Computed values

Task: estimate the r2SCAN+U result for copper metasilicate (CuSiO$_{3}$) (#55).
Answer: volume 11.5 Å3/atom
Measurements on CuSiO3 (R-3) find a volume of 15.50 Å³/atom (diffraction).

Task: estimate the r2SCAN result for perovskite strontium cobaltite.
Answer: volume 10.9 Å3/atom
Experimentally, it has a volume of 11.23 Å³/atom (diffraction).

Task: estimate the r2SCAN+rVV10 result for Cu$_{3}$Ge$_{10}$Ni$_{9}$Si$_{2}$ (#6).
Answer: volume 13.4 Å3/atom

Q: What does PBEsol give for CNNb$_{2}$ (#194)?
A: The volume is 10.8 Å3/atom.

Q: What does r2SCAN give for Ni3Pt4 (Immm)?
A: The volume is 13.5 Å3/atom.

Task: estimate the r2SCAN result for F$_{12}$InMo$_{3}$ (#166).
Answer: volume 21.0 Å3/atom

Q: What does r2SCAN+rVV10 give for Sb$_{2}$Se$_{7}$V (#12)?
A: The volume is 26.1 Å3/atom.

Q: What does r2SCAN+rVV10 give for AsLa$_{4}$O$_{2}$ (#1)?
A: The volume is 23.8 Å3/atom.

Task: estimate the r2SCAN result for RhSbY (#189).
Answer: volume 21.0 Å3/atom

Q: What does r2SCAN give for Ga$_{2}$Ge$_{7}$ (#164)?
A: The volume is 22.9 Å3/atom.

Q: What does r2SCAN+rVV10 give for tungsten diarsenide (WAs$_{2}$) (#12)?
A: The volume is 16.9 Å3/atom.

Q: What does r2SCAN give for magnesia (MgO) (#136)?
A: The volume is 12.3 Å3/atom.
In experiments on MgO (Fm-3m), the volume is 9.34 Å³/atom (diffraction).

Task: estimate the PBEsol result for LiMo$_{2}$N$_{4}$Ni (#57).
Answer: volume 9.1 Å3/atom

Q: What does r2SCAN give for LaBiO2 (Cccm)?
A: The volume is 21.3 Å3/atom.

Q: What does r2SCAN give for Ba2AgAu6 (I4/mmm)?
A: The volume is 25.4 Å3/atom.

Q: What does r2SCAN+rVV10 give for Nb$_{2}$Te$_{5}$ (#11)?
A: The volume is 27.3 Å3/atom.

Q: What does r2SCAN+rVV10 give for AlN$_{6}$Ta$_{3}$ (#206)?
A: The volume is 11.1 Å3/atom.

Task: estimate the r2SCAN result for InNiPt$_{2}$ (#63).
Answer: volume 15.3 Å3/atom

Q: What does r2SCAN give for Cu$_{4}$Mn$_{4}$Ni (#139)?
A: The volume is 12.7 Å3/atom.

Task: estimate the r2SCAN result for Ba$_{2}$O$_{21}$Sr$_{5}$Ta$_{4}$V$_{2}$ (#155).
Answer: volume 13.1 Å3/atom

Task: estimate the r2SCAN result for ordered Sr$_{0.5}$Ca$_{0.5}$O (#227).
Answer: volume 15.4 Å3/atom

Q: What does r2SCAN+rVV10 give for Cu$_{3}$Sb$_{2}$ (#139)?
A: The volume is 17.2 Å3/atom.

Task: estimate the HSE06 result for O$_{7}$Tc$_{2}$Y$_{2}$ (#227).
Answer: volume 12.0 Å3/atom

Task: estimate the PBE0 result for Cs2LiCl3 (Pnma).
Answer: volume 34.0 Å3/atom